{"compound": "CsK2Cu3As2", "space_group": "R-3m", "system": "at a pressure of 4 GPa", "method": "r²SCAN", "a [angstrom]": 5.616, "lattice constant c [angstrom]": 20.37, "ρ_calc [g cm⁻³]": 4.938, "nearest-neighbor distance averaged over all atoms [angstrom]": 2.709, "minimum first-shell distance around Cu [angstrom]": 2.315, "longest Cu–X distance (X = first-shell neighbor) [angstrom]": 2.315}
{"compound": "Ba2CoO3", "space_group": "Immm", "method": "r²SCAN", "a [angstrom]": 3.866, "lattice parameter b [angstrom]": 4.019, "lattice constant c [angstrom]": 12.99, "ρ_calc [g cm⁻³]": 6.280, "nearest-neighbor distance averaged over all atoms [angstrom]": 2.171, "mean nearest-neighbour (NN) distance of cobalt for a coordination number of 4 [angstrom]": 1.945}
{"compound": "Sr2AlO3H", "space_group": "I4mm", "system": "(110) plane strained biaxially by -1.5%", "method": "r²SCAN", "a [angstrom]": 3.736, "lattice constant c [angstrom]": 12.65, "ρ_calc [g cm⁻³]": 4.728, "nearest-neighbor distance averaged over all atoms [angstrom]": 2.109, "minimum first-shell distance around Sr [angstrom]": 2.465, "longest Sr–X distance (X = first-shell neighbor) [angstrom]": 2.693}
{"compound": "WNb4", "space_group": "P-1", "method": "GGA-PBEsol", "a [angstrom]": 2.810, "lattice parameter b [angstrom]": 4.581, "lattice constant c [angstrom]": 7.077, "ρ_calc [g cm⁻³]": 10.81, "nearest-neighbor distance averaged over all atoms [angstrom]": 2.782, "mean nearest-neighbour (NN) distance of tungsten for a coordination number of 8 [angstrom]": 2.796}
{"compound": "NiCN2", "space_group": "R-3m", "system": "(0001) plane strained biaxially by -3%", "method": "HSE06", "a [angstrom]": 3.077, "lattice constant c [angstrom]": 14.02, "ρ_calc [g cm⁻³]": 4.277, "nearest-neighbor distance averaged over all atoms [angstrom]": 1.439, "minimum first-shell distance around Ni [angstrom]": 2.099, "longest Ni–X distance (X = first-shell neighbor) [angstrom]": 2.099}
{"compound": "CoNi5", "space_group": "P4/mmm", "system": "-1.6% uniaxial strain along [110]", "method": "r²SCAN", "a [angstrom]": 2.443, "lattice constant c [angstrom]": 10.57, "ρ_calc [g cm⁻³]": 9.276, "nearest-neighbor distance averaged over all atoms [angstrom]": 2.442, "minimum first-shell distance around Ni [angstrom]": 2.441, "longest Ni–X distance (X = first-shell neighbor) [angstrom]": 2.489}
{"compound": "BaMg2S3", "space_group": "Immm", "method": "HSE06", "a [angstrom]": 4.089, "lattice parameter b [angstrom]": 5.198, "lattice constant c [angstrom]": 12.96, "ρ_calc [g cm⁻³]": 3.400, "nearest-neighbor distance averaged over all atoms [angstrom]": 2.614}
{"compound": "CaMgZnAl", "space_group": "F-43m", "system": "at a pressure of 6 GPa", "method": "r²SCAN", "a [angstrom]": 6.721, "ρ_calc [g cm⁻³]": 3.429, "nearest-neighbor distance averaged over all atoms [angstrom]": 2.910, "minimum first-shell distance around Zn [angstrom]": 2.910, "longest Zn–X distance (X = first-shell neighbor) [angstrom]": 2.910, "(V − V0)/V0 [%]": -9.979}
{"compound": "Al4P3As", "space_group": "P-4m2", "method": "r²SCAN", "a [angstrom]": 3.905, "lattice constant c [angstrom]": 11.04, "ρ_calc [g cm⁻³]": 2.719, "nearest-neighbor distance averaged over all atoms [angstrom]": 2.384, "minimum first-shell distance around Al [angstrom]": 2.377, "longest Al–X distance (X = first-shell neighbor) [angstrom]": 2.433}
{"compound": "rocksalt MgSe", "space_group": "Fm-3m", "method": "r²SCAN", "a [angstrom]": 5.464, "ρ_calc [g cm⁻³]": 4.206, "nearest-neighbor distance averaged over all atoms [angstrom]": 2.732, "minimum first-shell distance around Mg [angstrom]": 2.732, "longest Mg–X distance (X = first-shell neighbor) [angstrom]": 2.732, "experiment": "a = 5.46 Å (rock salt, 300 K, X-ray diffraction), density = 4.21 g/cm³ (rock salt)"}
{"compound": "VAu5", "space_group": "P2/m", "system": "+0.75% biaxial strain in the (001) plane", "method": "r²SCAN", "a [angstrom]": 4.208, "lattice parameter b [angstrom]": 4.066, "lattice constant c [angstrom]": 6.413, "ρ_calc [g cm⁻³]": 16.58, "nearest-neighbor distance averaged over all atoms [angstrom]": 2.836, "minimum first-shell distance around V [angstrom]": 2.835}
{"compound": "CaAuInGa", "space_group": "C2/m", "system": "at a pressure of 4.5 GPa", "method": "r²SCAN", "a [angstrom]": 10.33, "lattice parameter b [angstrom]": 4.459, "lattice constant c [angstrom]": 7.084, "ρ_calc [g cm⁻³]": 8.585, "nearest-neighbor distance averaged over all atoms [angstrom]": 2.760, "minimum first-shell distance around Ga [angstrom]": 2.611}
{"compound": "ThCdNAs", "space_group": "R-3m", "method": "GGA-PBEsol", "a [angstrom]": 4.149, "lattice constant c [angstrom]": 32.59, "ρ_calc [g cm⁻³]": 8.888, "nearest-neighbor distance averaged over all atoms [angstrom]": 2.446}
{"compound": "Ti4MoPd", "space_group": "P4/mmm", "method": "r²SCAN", "a [angstrom]": 3.167, "lattice constant c [angstrom]": 9.574, "ρ_calc [g cm⁻³]": 6.811, "nearest-neighbor distance averaged over all atoms [angstrom]": 2.717}
{"compound": "MgCdSn2As4", "space_group": "I-4", "method": "r²SCAN", "a [angstrom]": 6.118, "lattice constant c [angstrom]": 11.97, "ρ_calc [g cm⁻³]": 4.997, "nearest-neighbor distance averaged over all atoms [angstrom]": 2.624}
{"compound": "Cd2Mg2SSe3", "space_group": "Amm2", "method": "r²SCAN", "a [angstrom]": 4.225, "lattice parameter b [angstrom]": 8.472, "lattice constant c [angstrom]": 11.89, "ρ_calc [g cm⁻³]": 4.233, "nearest-neighbor distance averaged over all atoms [angstrom]": 2.542, "mean nearest-neighbour (NN) distance of selenium for a coordination number of 4 [angstrom]": 2.606}
{"compound": "MgSbO2F", "space_group": "P21/m", "method": "r2SCAN+rVV10", "a [angstrom]": 4.684, "lattice parameter b [angstrom]": 3.888, "lattice constant c [angstrom]": 7.191, "ρ_calc [g cm⁻³]": 5.000, "nearest-neighbor distance averaged over all atoms [angstrom]": 1.963, "lattice parameter β (conventional cell) [deg]": 91.62}
{"compound": "K2GaInO4", "space_group": "P2/m", "method": "HSE06", "a [angstrom]": 5.505, "lattice parameter b [angstrom]": 3.190, "lattice constant c [angstrom]": 6.330, "ρ_calc [g cm⁻³]": 5.096, "nearest-neighbor distance averaged over all atoms [angstrom]": 2.229, "lattice parameter β (conventional cell) [deg]": 106.7}
{"compound": "Mg3ZnO4", "space_group": "Pmm2", "system": "(001) plane strained biaxially by +1.5%", "method": "r²SCAN", "a [angstrom]": 3.531, "lattice parameter b [angstrom]": 4.283, "lattice constant c [angstrom]": 5.911, "ρ_calc [g cm⁻³]": 3.757, "nearest-neighbor distance averaged over all atoms [angstrom]": 2.000, "minimum first-shell distance around Mg [angstrom]": 1.993}
{"compound": "Ga2AlBP4", "space_group": "Amm2", "method": "r²SCAN", "a [angstrom]": 3.698, "lattice parameter b [angstrom]": 7.441, "lattice constant c [angstrom]": 10.52, "ρ_calc [g cm⁻³]": 3.456, "nearest-neighbor distance averaged over all atoms [angstrom]": 2.180, "minimum first-shell distance around Ga [angstrom]": 2.282}
{"compound": "TaPt2Ni", "space_group": "I4/mmm", "method": "r²SCAN", "a [angstrom]": 3.853, "lattice constant c [angstrom]": 7.799, "ρ_calc [g cm⁻³]": 18.06, "nearest-neighbor distance averaged over all atoms [angstrom]": 2.725}
{"compound": "chalcopyrite CdSiP2", "method": "HSE06", "a [angstrom]": 5.694, "lattice constant c [angstrom]": 10.49, "ρ_calc [g cm⁻³]": 3.956, "nearest-neighbor distance averaged over all atoms [angstrom]": 2.333, "minimum first-shell distance around Si [angstrom]": 2.255, "longest Si–X distance (X = first-shell neighbor) [angstrom]": 2.255, "experiment": "a = 5.678, c = 10.423 Å (tetragonal), density = 3.97 g/cm³ (chalcopyrite, pycnometric)"}
{"compound": "PdCu3", "space_group": "I4/mmm", "method": "r²SCAN", "a [angstrom]": 3.710, "lattice constant c [angstrom]": 7.202, "ρ_calc [g cm⁻³]": 9.954, "nearest-neighbor distance averaged over all atoms [angstrom]": 2.585, "shortest distance between palladium and a neighbouring atom [angstrom]": 2.585}
{"compound": "Zn3CdO2S2", "space_group": "C2", "system": "(001) plane strained biaxially by +1%", "method": "r²SCAN", "a [angstrom]": 11.24, "lattice parameter b [angstrom]": 5.102, "lattice constant c [angstrom]": 5.072, "ρ_calc [g cm⁻³]": 5.105, "nearest-neighbor distance averaged over all atoms [angstrom]": 2.103, "minimum first-shell distance around Cd [angstrom]": 2.223}
{"compound": "MoPt2Cu", "space_group": "P4/mmm", "method": "r²SCAN", "a [angstrom]": 2.757, "lattice constant c [angstrom]": 7.512, "ρ_calc [g cm⁻³]": 15.98, "nearest-neighbor distance averaged over all atoms [angstrom]": 2.689}
{"compound": "HfPtSe3Te", "space_group": "P3m1", "method": "r2SCAN+D3(BJ)", "a [angstrom]": 3.800, "lattice constant c [angstrom]": 11.97, "ρ_calc [g cm⁻³]": 8.186, "nearest-neighbor distance averaged over all atoms [angstrom]": 2.628, "minimum first-shell distance around Pt [angstrom]": 2.558, "longest Pt–X distance (X = first-shell neighbor) [angstrom]": 2.622}
{"compound": "KCN", "space_group": "Pnma", "method": "r²SCAN", "a [angstrom]": 10.62, "lattice parameter b [angstrom]": 5.061, "lattice constant c [angstrom]": 8.793, "ρ_calc [g cm⁻³]": 0.915, "nearest-neighbor distance averaged over all atoms [angstrom]": 1.713, "mean nearest-neighbour (NN) distance of potassium for a coordination number of 4 [angstrom]": 2.839, "experiment": "KCN (Fm-3m): density = 1.5 g/cm³ (298 K)"}
{"compound": "NaLiTe", "space_group": "Pnma", "method": "r²SCAN", "a [angstrom]": 7.690, "lattice parameter b [angstrom]": 4.583, "lattice constant c [angstrom]": 8.345, "ρ_calc [g cm⁻³]": 3.558, "nearest-neighbor distance averaged over all atoms [angstrom]": 2.923, "experiment": "a = 7.74 Å (Guinier X-ray powder diffraction, on the paper's own axes)"}
{"compound": "TiTaNb2Ge2", "space_group": "P4mm", "method": "r²SCAN", "a [angstrom]": 3.746, "lattice constant c [angstrom]": 7.268, "ρ_calc [g cm⁻³]": 9.116, "nearest-neighbor distance averaged over all atoms [angstrom]": 2.625, "mean nearest-neighbour (NN) distance of titanium for a coordination number of 5 [angstrom]": 2.698}
{"compound": "rocksalt NbC", "method": "r²SCAN", "a [angstrom]": 4.482, "ρ_calc [g cm⁻³]": 7.741, "nearest-neighbor distance averaged over all atoms [angstrom]": 2.241, "minimum first-shell distance around C [angstrom]": 2.241, "longest C–X distance (X = first-shell neighbor) [angstrom]": 2.241, "experiment": "a = 4.471 Å (NaCl type, powder, 301 K, X-ray diffraction), density = 7.82 g/cm³ (cubic, theoretical (fully dense))"}
{"compound": "CuIn2AsSe2", "space_group": "I-4m2", "system": "(001) plane strained biaxially by +3%", "method": "r²SCAN", "a [angstrom]": 4.338, "lattice constant c [angstrom]": 16.84, "ρ_calc [g cm⁻³]": 5.515, "nearest-neighbor distance averaged over all atoms [angstrom]": 2.551, "minimum first-shell distance around In [angstrom]": 2.640, "longest In–X distance (X = first-shell neighbor) [angstrom]": 2.659}
{"compound": "Sn2GeSi", "space_group": "C2", "system": "uniaxial strain ∥ [100]: +2.4%", "method": "r²SCAN", "a [angstrom]": 8.796, "lattice parameter b [angstrom]": 8.586, "lattice constant c [angstrom]": 7.346, "ρ_calc [g cm⁻³]": 5.008, "nearest-neighbor distance averaged over all atoms [angstrom]": 2.518, "minimum first-shell distance around Si [angstrom]": 2.392}